First-principles data

VBiSe4 (No. 187), (0001) in-plane biaxial strain of +0.5%
functional: PBE+D3(BJ)
strain perpendicular to the (0001) plane: -0.373 %

HfGeSi2O8 (No. 44)
functional: GGA-PBEsol
cell volume per atom: 9.5 Å^3/atom

cubic perovskite caesium lead fluoride
functional: PET-OMAD-S+D3(BJ) (machine-learned potential)
compression modulus: 46 GPa

ZnAgMn6N2 (No. 123)
functional: GGA-PBEsol
unit-cell parameter a: 3.765 Å
c-axis lattice parameter: 7.701 Å
calculated density: 8.076 g/cm^3
average nearest-neighbor distance ⟨d_NN⟩: 2.042 Å
shortest Mn–neighbor distance in the first coordination shell: 1.888 Å
maximum distance from Mn to its first-shell neighbors: 1.948 Å

Ru2BaP2 (No. 139)
functional: PET-OMAD-S (machine-learned potential)
cell volume per atom: 19.3 Å^3/atom

ordered SnS0.5Se0.5, ultrathin sheet, +3.2% in-plane uniaxial strain perpendicular to the shortest lattice vector, other dimensions fixed
functional: GGA-PBE
total energy per atom referenced to zero strain: 1.528 meV per atom
uniaxial membrane stress (negative in compression): 0.821 N/m

CrTiSr2Te6 (No. 164)
functional: GGA-PBEsol
cell volume per atom: 28.9 Å^3/atom

In2Al3P5 (Imm2), +2% biaxial strain in the (100) plane, other dimensions held
functional: GGA-PBEsol
remark: without LO-TO splitting
highest-frequency Γ mode without LO–TO splitting: 415 cm-1

Ruddlesden-Popper Ba2SnO4 (I4/mmm), -3% biaxial strain in the (110) plane
functional: rigid-ion Morse (force field)
cell volume per atom: 15.7 Å^3/atom
experimental value: unstrained Ba2SnO4 (I4/mmm): volume = 16.17 Å³/atom (diffraction)

BiRbCs2F6 (No. 225)
functional: GGA-PBE
cell volume per atom: 24.8 Å^3/atom
experimental value: volume = 22.96 Å³/atom (diffraction)

BaMoP2O8 (C2/m), -0.8% biaxial strain in the (001) plane
functional: GGA-PBEsol
unit-cell parameter a: 8.303 Å
b-axis length: 5.226 Å
c-axis lattice parameter: 7.782 Å
calculated density: 4.175 g/cm^3
average nearest-neighbor distance ⟨d_NN⟩: 1.677 Å
shortest O–neighbor distance in the first coordination shell: 1.519 Å
experimental value: BaMoP2O8 (C2/m): a = 8.211, b = 5.276, c = 7.816 Å (diffraction structure refinement, on the paper's own axes)

Ag3SbO3 (R3c)
functional: MACE-MPA-0 (machine-learned potential)
stiffness matrix element C44: 16.72 GPa
polycrystalline Poisson's ratio ν (Hill average): 0.385
longitudinal sound velocity v_l (polycrystalline): 3.113 km s⁻¹
shear sound speed (polycrystalline): 1.347 km s⁻¹
elastic-constant Debye temperature T_D: 182.0 K